Simulation summary

formula	space group	case	measured	theory	remark	calculated E$_{g}$ (direct) [eV]
(11$\bar{2}$0) InBP$_{2}$ surface	R3m	thickness t = 3.6 Å	-	PBEsol+D3(BJ)	-	1.183
(110) ScAlN$_{2}$ surface	P4/mmm	thickness t = 8.6 Å	-	HSEsol	-	2.552
MgPb$_{3}$O$_{4}$	I4mm	-	-	vdW-DF-C09	doubtful: it relaxed to a cell whose proportions differ from the given one's by over 8%	1.822
SnSiO$_{4}$	Cmmm	-	-	PBE	-	1.786
GeSiO$_{3}$	R$\bar{3}$	sheet, 1-layer	-	rev-vdW-DF2	doubtful	4.462
(001) cotunnite-type ZrO$_{2}$ surface	-	thickness t = 12.9 Å	bulk ZrO2 (monoclinic, P21/c): smallest direct gap = 5.3 eV (electron energy loss spectroscopy)	PBE0@PBE	-	6.044
NaAg$_{4}$Br$_{5}$	C2/m	-	-	PBE	-	1.235
Ti$_{2}$N$_{2}$ClBr	R3m	-	-	revPBE	-	1.258
Hf$_{2}$N$_{2}$ClBr	R3m	sheet, N = 3 layers	-	HSE03	-	2.777
(0001) α-quartz-type CO$_{2}$ surface	-	thickness t = 7.7 Å	-	PBE	-	5.557
InGaO$_{2}$	R3m	sheet, N = 2 layers	-	LDA	-	0.979
delta-GaSe	-	sheet, N = 4 layers	GaSe (P63mc): band gap = 3.0 eV (film, 2 layers, 77 K, scanning tunnelling spectroscopy)	HSE06+D3(BJ)	-	1.967
CdZn2S2Se	Imm2	(100) surface, 4.0 Å film	-	HSE06@PBE	-	3.294
(11$\bar{2}$0) InGaN$_{2}$ surface	P3m1	thickness t = 10.0 Å	In0.5Ga0.5N (alloy, wurtzite, P63mc): band gap = 1.75 eV (film, 295 K, optical absorption)	PBEsol	-	0.779
KNa$_{2}$AsO$_{4}$	I$\bar{4}$2m	-	-	LDA	-	3.808
MoSeTe	Pm	sheet, N = 2 layers	-	HSE06	-	1.647
(11$\bar{2}$0) SnGe$_{3}$ surface	R3m	4.2 Å film with H-terminated surfaces	-	PBE	-	1.842
ZnI2O6	P3	-	-	PBE+D3(BJ)	doubtful	3.015
(11$\bar{2}$0) Al$_{5}$PAs$_{4}$ surface	R3m	thickness t = 6.0 Å	-	WC	-	0.348
AgAlCl$_{4}$	C2/m	-	-	HSE06@PBE	-	4.713
Cd3Zn2S5	Cm	(010) surface, 8.1 Å film	-	HSEsol	-	2.816
(001) pyrite FeS$_{2}$ surface	-	thickness t = 8.0 Å	-	PBE	doubtful	0.615
B2 KI	-	-	KI (rocksalt, Fm-3m): band gap = 6.0 eV	PBEsol+D3	-	3.407
(110) zinc-blende InBi surface	-	thickness t = 12.1 Å	-	WC	doubtful: the gap is so narrow that the bands may be crossed or inverted	0.048
(110) cubic InN surface	-	thickness t = 8.8 Å	bulk InN (zincblende, F-43m): band gap = 0.61 eV (direct)	HSE06	-	1.229
(11$\bar{2}$0) In$_{5}$P$_{3}$Sb$_{2}$ surface	R3m	thickness t = 4.3 Å	-	PBE+D3(BJ)	-	1.649
(111) antifluorite Li$_{2}$S surface	Fm$\bar{3}$m	thickness t = 16.5 Å	-	HSE03	-	4.204
(010) TaNbO$_{5}$ surface	Cm	thickness t = 9.6 Å	-	HSE06@PBE	-	4.210
(11$\bar{2}$0) CdZnS$_{2}$ surface	P3m1	thickness t = 3.9 Å	-	HSE06@PBE	-	3.718
BiSbI6	P312	-	-	LDA	-	1.823
(100) Ga$_{5}$P$_{2}$As$_{3}$ surface	Imm2	thickness t = 7.9 Å	bulk GaAs0.6P0.4 (alloy, F-43m): band gap = 1.91 eV (300 K)	PBEsol	-	1.000
monoclinic HfO$_{2}$	-	-	smallest direct gap = 5.61 eV (monoclinic, powder, 300 K, diffuse reflectance)	HSE06	-	5.763